With DFT-r2SCAN, we obtain for a (100) slab of trirutile-type MgBi₂O₆ (7.3 Å slab) a theoretical E_gap of 1.16 eV. In the lab, MgBi2O6 (P42/mnm) shows an optical gap of 1.8 eV (at an unstated temperature, on a degenerate n-type polycrystal).